| formula | space group | functional | computed Eg (direct) [eV] | experiment |
|---|---|---|---|---|
| ordered Cd0.5Zn0.5Se | P3m1, trigonal | HSE06@PBE | 1.619 | Cd0.5Zn0.5Se (alloy, F-43m): band gap 2.1 eV (experimental value quoted from Adachi's 2009 compilation) |
| ordered W0.5Mo0.5S2 | P-6m2, hexagonal | r2SCAN | 1.641 | W0.5Mo0.5S2 (alloy, P63/mmc): smallest direct gap 1.85 eV (photoluminescence) |